Calculated properties

r2SCAN run on KNaMn2As2 (space group P4/nmm) finished: energy of formation = -0.7 eV per atom
r2SCAN+U run on Rb4Mn3F12 (space group Cmmm) finished: volume = 16 Å³ per atom
r2SCAN+rVV10 run on RbAlTi2O6 (space group C2/m) finished: net moment = 0.0 μB per atom
the learned potential PET-OMATPES, at its own relaxed structure and not DFT's run on U5SiAs3 (space group P63/mcm) finished: volume in a learned potential, at its own relaxed structure = 22.44 Å³ per atom, formation energy in a learned potential, at its own relaxed structures = -0.732 eV per atom, energy above rivals in a learned potential, at its own relaxed structures = 155 meV per atom
r2SCAN run on NaB2F7 (space group Pc) finished: net moment = 0.0 μB per atom
DD-r2SCANH run on Li2BeF4 (space group I-42d) finished: calculated band gap = 14.8 eV
r2SCAN+rVV10 run on RhAs (space group Pnma) finished: net moment = 0.0 μB per atom
r2SCAN+rVV10 run on Rb2Te5 (space group Cmcm) finished: energy of formation = -0.6 eV per atom
PBE run on I-Cu2WSe4 finished: energy of formation = -0.3 eV per atom
r2SCAN+rVV10 run on Cs2GeS3 (space group C2/m) finished: bulk modulus = 18 GPa
r2SCAN+U run on Na2NiF5 (space group Immm) finished: volume = 12 Å³ per atom
r2SCAN+U run on Cs2TlNiO4 (space group Cmc21) finished: largest atomic moment = 1.87 μB, magnetisation = 0.00 T, lead of parallel spins over the best other order = -11 meV per magnetic atom
r2SCAN+U run on Ruddlesden–Popper Sr4Cr3O10 finished: density = 5.46 g/cm³
r2SCAN+rVV10 run on KEuCl3 (space group Cmcm) finished: density = 3.49 g/cm³, energy above competing phases = 49 meV/atom, cohesive energy = 4.03 eV/atom
PBE run on LiCrGe (space group F-43m) finished: density = 4.23 g/cm³, energy above competing phases = 343 meV/atom, cohesive energy = 3.04 eV/atom, states at Fermi level = 0.31 per eV per atom
r2SCAN+U+rVV10 run on KMnO2 (space group Pmmn) finished: density = 4.04 g/cm³, energy above competing phases = 5 meV/atom
r2SCAN run on Ni3Zr4S8 (space group Cm) finished: energy of formation = -1.5 eV per atom
r2SCAN+rVV10 run on KAuCl3 (space group I4/mmm) finished: density = 4.13 g/cm³, energy above competing phases = 37 meV/atom, cohesive energy = 2.93 eV/atom
HSE06 run on β-Al2TiO5 finished: calculated least direct gap = 5.10 eV, density = 3.74 g/cm³, energy above competing phases = 18 meV/atom [lab value: density 3.7 g/cm³]
r2SCAN run on Ca2ZnGe (space group Pmn21) finished: energy of formation = -0.5 eV per atom
HSE06 run on Rb2NaVO4 (space group Cmc21) finished: calculated band gap = 5.4 eV
PBE run on CaBeF4 (space group P6422) finished: energy of formation = -3.6 eV per atom
r2SCAN+rVV10 run on LuCl3 (space group R-3c) finished: net moment = 0.0 μB per atom
r2SCAN run on Mn2TiTaO6 (space group R3) finished: energy of formation = -2.6 eV per atom
r2SCAN run on DyMn6Ge6 (space group P6/mmm) (remark: 4f moments left out) finished: net moment = 0.0 μB per atom
r2SCAN run on HfNiBC (space group P4/nmm) finished: net moment = 0.0 μB per atom
a study of an altermagnet's splitting in HSE06 (with r2SCAN's k-mesh correction) run on double perovskite Ca2FeOsO6 finished: mean altermagnetic splitting in HSE06 = 0.046 eV
G0W0@r2SCAN (with r2SCAN's spin-orbit coupling added) run on Ca2HIO6 (space group P1) finished: calculated least direct gap by G0W0 with spin-orbit coupling = 5.64 eV, calculated excess of the least direct gap over the band gap by G0W0 with spin-orbit coupling = 0.16 eV
r2SCAN+rVV10 run on Ho3ScS6 (space group R-3) finished: density = 4.98 g/cm³
r2SCAN+rVV10 run on CsCuCl3 (space group P-3) finished: volume = 49 Å³ per atom [lab value: CsCuCl3 (P6122): volume 26.94 Å³/atom (diffraction)]
vdW-DF3-opt2 run on NaCdCl3 (space group R-3m) finished: energy of formation = -1.5 eV per atom
HSE06 run on Na2BaW2O8 (space group R-3) finished: calculated least direct gap = 6.86 eV